r2SCAN gives MnPtNi2 (P4/mmm) (remark: doubtful) a magnetization M of 1.35 μB/atom.

LDA (VWN) gives LaIrSbO6 (P312) (-3% biaxial strain in the (0001) plane) a magnetization M of 0.10 μB/atom.

r2SCAN gives the Ti-Ag-Au compound Ti3Ag3Au (Cmcm) (Cmcm order with 56% unlike pairs) a magnetization M of 0.09 μB/atom.

rVV10 predicts that NiTa2Cl12 (P-1) (-3.6% uniaxial strain along [100], other dimensions held) has a magnetization M of 0.13 μB/atom.

BEEF-vdW gives Ba2WCuO6 (barium tungsten copper oxide) (I4/mmm) (-1% biaxial strain in the (001) plane) a magnetization M of 0.10 μB/atom.

PBEsol predicts that the Cr-Ni-Ga compound CrNi2Ga (P4/mmm) has a magnetization M of 0.90 μB/atom.

PBEsol predicts that Fe13Ge3 (iron germanide) (Pm-3m) (-0.75% biaxial strain in the (001) plane) has a magnetization M of 1.53 μB/atom.

PBEsol gives Ti3CoS6 (R3) (R3 order with 50% unlike pairs) a magnetization M of 0.08 μB/atom. Experimentally, Ti3CoS6 (phase not stated) has a saturation moment per atom of 0.05 μB (saturation moment, per intercalated metal atom).

optB88-vdW gives the Mn-Pt-Ag compound MnPtAg2 (P4/mmm) (at 2.5 GPa) a magnetization M of 1.17 μB/atom.

LDA predicts that CrCo3Sb4 (chromium cobalt antimonide) (P-3m1) (spins up-up-down) has a magnetization M of 0.14 μB/atom.

MS2 gives Fe2Ni3Ge (P-3m1) (remark: doubtful: the cells may differ in a second way, such as a distortion that only some of them made, so their differences needn't come from the stated change) a magnetization M of 1.17 μB/atom.

PBEsol predicts that the Fe-Ru-In compound FeRu4In5 (P4/mmm) (at 2.5 GPa) has a magnetization M of 0.22 μB/atom.

HSE06 gives the Mn-Fe-Pd-Ni compound MnFe8Pd2Ni (Pmm2) (remark: doubtful: the cell isn't fully relaxed) a magnetization M of 2.51 μB/atom.

HISS predicts that the Co-Cu-Au-Ni compound CoCuAuNi2 (P4mm) (-1.6% biaxial strain in the (001) plane) has a magnetization M of 0.73 μB/atom.

PBEsol predicts that the Rh-Ni compound RhNi4 (I4/mmm) (+2% biaxial strain in the (001) plane, other dimensions held) has a magnetization M of 0.67 μB/atom.

BLYP predicts that the Sc-Ir-Co compound Sc2IrCo (P4/mmm) has a magnetization M of 0.07 μB/atom.

HSE06 gives the Mg-Pd-Fe compound Mg5Pd4Fe (P4/mmm) a magnetization M of 0.29 μB/atom.

HSE06 predicts that the Pd-Pt-Fe compound Pd3Pt2Fe3 (R-3m) (remark: not the ground state) has a magnetization M of 1.45 μB/atom.

r2SCAN+D3(BJ)+SOC gives VWS3Se (P3m1) a magnetization M of 0.16 μB/atom.

vdW-DF predicts that FeCo2Ge (iron cobalt germanide) (P4/mmm) (+1.6% biaxial strain in the (001) plane) has a magnetization M of 1.33 μB/atom. In experiments on unstrained FeCo2Ge (Heusler, Fm-3m), the saturation moment per atom is 1.48 μB.

r2SCAN predicts that the Pd-Co-Ni compound PdCo3Ni3 (R3m) has a magnetization M of 1.16 μB/atom.

PBEsol gives cubic perovskite BaFeO3 (+2.4% uniaxial strain along [001], other dimensions held) a magnetization M of 0.71 μB/atom. When unstrained BaFeO3 (cubic perovskite, Pm-3m) is measured, the saturation moment per atom is 0.7 μB (powder, in a saturating field, magnetisation).

r2SCAN gives YUO4 (yttrium uranium oxide) (P4/mmm) (+0.8% biaxial strain in the (001) plane) a magnetization M of 0.17 μB/atom.

PBEsol predicts that the Fe-Ir-Zn compound FeIr2Zn (R-3m) (spins up-up-down-down) has a magnetization M of 0.00 μB/atom.